Calculated properties

1. Mo₃ZrNb₂N₆ (space group P3m1, #156): PET-OMat-S (machine-learned potential) (remark: without LO-TO splitting) highest Γ-point phonon frequency 607 cm^-1
2. YAu2Cd (space group Fm-3m), on the lattice of YAu2In: PBEsol (remark: without LO-TO splitting) highest Γ-point phonon frequency 155 cm^-1
3. Lu₃TaO₇ (space group Cmmm, #65): SCAN (remark: doubtful: it includes the strain energy of another functional's geometry) E_f -3.71 eV atom⁻¹
4. phenacite-type Ge₃N₄, under biaxial strain of +1.2% in the (0001) plane: SevenNet-0 (machine-learned potential) volume 13.0 Å3/atom
5. LiPbSi (space group P6₃/mmc, #194), same cell size and shape as LiPbGe: PBE (remark: doubtful) electronic density of states near the Fermi level (within about 0.2 eV) 0.429 states/eV per atom
6. La₂HfN₂Se₂ (space group P6̄m2, #187): r²SCAN+rVV10 (remark: doubtful: it includes the strain energy of another functional's geometry) E_f -1.56 eV atom⁻¹
7. Ba₃P (space group P6₃/mcm, #193), under 4 GPa: r²SCAN+SOC electronic density of states near the Fermi level (within about 0.2 eV) 0.853 states/eV per atom
8. Al4Te2SeS (space group P3m1), on the lattice of Ga4Te2SeS: GW (G0W0@PBE) theoretical Eg (direct) 1.694 eV
9. Pd3HgCd3Sn (space group Pm), -1% biaxial strain in the (100) plane: SevenNet-l3i5 (machine-learned potential) volume 18.9 Å3/atom
10. LuPt₄P₂ (space group P4₂/mnm, #136): PBEsol crystal density 15.28 g cm⁻³, average nearest-neighbor distance 2.413 Å, lattice parameter a 7.879 Å, unit cell dimension c 3.560 Å, average distance from the Pt site to its 9 nearest neighbors 2.737 Å
11. TaNbAsP (space group Cm), -1.2% uniaxial strain along [010]: PBE volume 16.7 Å3/atom
12. IrFeCoSi (space group F4̄3m, #216): PBEsol magnetic moment 1.13 μB/atom
13. NaBa3N (space group P63/mmc), -2% biaxial strain in the (10-10) plane: PET-OMat-S (machine-learned potential) strain-induced change in total energy 2.918 meV atom⁻¹, mean in-plane stress σ∥ (positive = tensile) -0.588 GPa
14. MnB₂ (space group P6/mmm, #191), under biaxial strain of -1.6% in the (0001) plane: PBEsol theoretical energy band gap 0.00 eV [measured: unstrained MnB2 (P6/mmm): band gap 0 eV (a metal, no gap)]
15. AgCuAl₂ (space group Cm, #8): SevenNet-0 (machine-learned potential) softest optical mode frequency at q = 0 (negative if unstable) 89.93 cm^-1
16. GaAlPN (space group Pmm2, #25): LDA (remark: without LO-TO splitting) highest Γ-point phonon frequency 592 cm^-1
17. ScInO3 (space group R32): r²SCAN+rVV10 (remark: doubtful: it includes the strain energy of another functional's geometry) E_f -2.90 eV atom⁻¹
18. Mg2HgIn2Ga (space group Pm): MACE-MPA-0 (machine-learned potential) E_f -0.07 eV atom⁻¹
19. TaAsCl, sheet, uniaxial strain of +3.2% parallel to the shortest primitive vector: PET-MAD-S 1.6 (machine-learned potential) (remark: without LO-TO splitting) highest Γ-point phonon frequency 296 cm^-1
20. Ca2AsI (space group R-3m): PET-MAD-S 1.6 (machine-learned potential) E_f -1.71 eV atom⁻¹
21. AuCo₄In₃ (space group P6̄m2, #187), under 2.5 GPa: r2SCAN theoretical energy band gap 0.00 eV
22. LiCuTi4S8 (space group F-43m): PBE volume 18.3 Å3/atom
23. Zn₃Cu₅O₈ (space group P4mm, #99): PBE+D3(BJ) crystal density 5.448 g cm⁻³, average nearest-neighbor distance 1.963 Å, lattice parameter a 3.874 Å, unit cell dimension c 13.04 Å, average distance from the Cu site to its 4 nearest neighbors 1.954 Å
24. Ni2In-type Mn₂Sn, +1% [11̄00] uniaxial strain, lateral dimensions fixed: PBE magnetic moment 2.01 μB/atom [measured: unstrained Mn2Sn (P63/mmc): saturation moment per atom 0.9 μB]
25. NbPBr (space group P6̄m2, #187), under biaxial strain of -0.75% in the (0001) plane: PBE+D3(BJ) strain perpendicular to the (0001) plane 0.415 %
26. ZrTe (space group P6̄m2, #187), under biaxial strain of +1.5% in the (0001) plane: PBE mean Fermi speed 2.860 10⁵ m/s, strain-induced change in total energy 3.528 meV atom⁻¹, mean in-plane stress σ∥ (positive = tensile) 1.700 GPa
27. orthorhombic BaTiO₃: PBE+U volume 13.4 Å3/atom [measured: volume 12.87 Å³/atom (diffraction)]
28. NaGe2N3 (space group Cmc21), -2.25% uniaxial strain along [010]: PBE low-frequency dielectric constant 9.8
29. GaB₃N₂Sb₂ (space group Cm, #8): r²SCAN+D3(BJ) theoretical energy band gap 0.00 eV
30. 2H-WSSe (space group P63mc), +2% biaxial strain in the (0001) plane, other dimensions held: rev-vdW-DF2 strain-induced change in total energy 11.69 meV atom⁻¹, mean in-plane stress σ∥ (positive = tensile) 4.819 GPa
31. Ag6SnGe (space group Pmm2): PET-OMAD-S (machine-learned potential) softest optical mode frequency at q = 0 (negative if unstable) 34.09 cm^-1
32. GeSi3O8 (space group C2), -2.4% uniaxial strain along [100]: r2SCAN theoretical Eg (direct) 5.331 eV